DFT results

Crystal & Symmetry & System & experiment & Functional & Remark & Formation energy [eV/atom] \\
\hline
tetragonal Cd2SnSiP4 & I-4, No. 82 & - & - & DFT-PBEsol & - & -0.15 \\
monoclinic Ba2Mg3Pt2 & C2/m, No. 12 & - & - & MACE-MPA-0 (machine-learned potential) & - & -0.60 \\
orthorhombic ordered Mg0.5Zn0.5Se & Pmc21, No. 26 & - & - & DFT-PBEsol & - & -0.93 \\
monoclinic K2CdGeSe2S2 & C2, No. 5 & - & - & DFT (LDA) & doubtful: it includes the strain energy of another functional's geometry & -0.84 \\
rhombohedral Ba3SrPt3 & R-3, No. 148 & - & - & PET-OMat-S (machine-learned potential) & - & -0.67 \\
monoclinic Tl5F3Br2 & C2/m, No. 12 & - & - & PET-MAD-S 1.6 (machine-learned potential) & - & -1.55 \\
orthorhombic Fe3Ni & Immm, No. 71 & - & - & PET-OMat-S (machine-learned potential) & - & 0.03 \\
NbPt2 & I4/mmm & - & - & r2SCAN+rVV10+SOC & doubtful: it includes the strain energy of another functional's geometry & -0.71 \\
monoclinic Ba3Mg3Au6ZnCd2 & C2, No. 5 & - & - & SevenNet-l3i5 (machine-learned potential) & - & -0.59 \\
monoclinic InGaSSe & Cm, No. 8 & - & - & r2SCAN+D3(BJ) & - & -0.67 \\
hexagonal Rb2KAs & P63/mmc, No. 194 & - & - & r2SCAN+SOC & doubtful: it includes the strain energy of another functional's geometry & -0.44 \\
Sn8Bi2AsP3 & Pm & - & - & DFT-r2SCAN & - & 0.08 \\
orthorhombic Rh6Zn5B & Immm, No. 71 & - & - & r2SCAN+SOC & doubtful: it includes the strain energy of another functional's geometry & -0.36 \\
rhombohedral ordered Ta0.75Nb0.25S2 & R3m, No. 160 & - & - & optPBE-vdW & - & -1.20 \\
monoclinic Hf5Cr3Zn4N4 & Cm, No. 8 & - & - & DFT-PBEsol & doubtful: the cells may differ in a second way, such as a distortion that only some of them made, so their differences needn't come from the stated change & -0.72 \\
DyIr2Si2 & I4/mmm & - & - & DFT-PBEsol & - & -1.12 \\
Al5PAsSb3 & Imm2 & - & - & PET-OMAD-S (machine-learned potential) & - & -0.23 \\
orthorhombic GaB2N3 & Amm2, No. 38 & - & - & RPA@r2SCAN & - & -0.84 \\
monoclinic Ba2SrCaSe2S2 & P2/m, No. 10 & - & - & DFT-r2SCAN & - & -2.37 \\
monoclinic ordered ZrSe0.75Te1.25 & Pm, No. 6 & free-standing 2D crystal, thickness 1 layer & - & rVV10 & - & -0.90 \\
La2Ni2Ag & P4/mbm & - & - & SevenNet-0 (machine-learned potential) & - & -0.37 \\
tetragonal BaAu2Sn2 & P4/nmm, No. 129 & - & - & vdW-DF3-opt2 & doubtful: it includes the strain energy of another functional's geometry & -0.62 \\
orthorhombic LiAgCuPS4 & Aem2, No. 39 & - & - & DFT-PBEsol & - & -0.49 \\
tetragonal Pd2Cu9Au3 & I4/mmm, No. 139 & - & - & SevenNet-l3i5 (machine-learned potential) & - & 0.04 \\
tetragonal Zr4Al & I4/m, No. 87 & - & - & vdW-DF3-opt1 & doubtful: it includes the strain energy of another functional's geometry & -0.18 \\
tetragonal CaMoO4 & I41/amd, No. 141 & - & CaMoO4 (I41/a): formation enthalpy = -1546 kJ/mol (298 K, Kubaschewski's thermochemical tables) & MS1 & doubtful: it includes the strain energy of another functional's geometry & -2.61 \\
monoclinic LiSbS & P21/m, No. 11 & - & - & PET-MAD-S 1.6 (machine-learned potential) & - & -0.84 \\
monoclinic Sn2WMo2S10 & Cm, No. 8 & - & - & r2SCAN+D3(BJ) & - & -0.59 \\
tetragonal Y2IrIn & P4/mmm, No. 123 & - & - & optB88-vdW & doubtful: it includes the strain energy of another functional's geometry & -0.75 \\
orthorhombic LiAlSi2O6 & C222, No. 21 & - & LiAlSi2O6 (α-spodumene, C2/c): formation enthalpy = -3055 kJ/mol & SevenNet-0 (machine-learned potential) & - & -2.85 \\
Ca3IrAl3Si2 & P-62m & - & - & rMS-RPBEl & doubtful: it includes the strain energy of another functional's geometry & -0.48 \\
hexagonal ZrTi5 & P-62m, No. 189 & - & - & DFT-HSE06 & doubtful: it includes the strain energy of another functional's geometry & 0.03 \\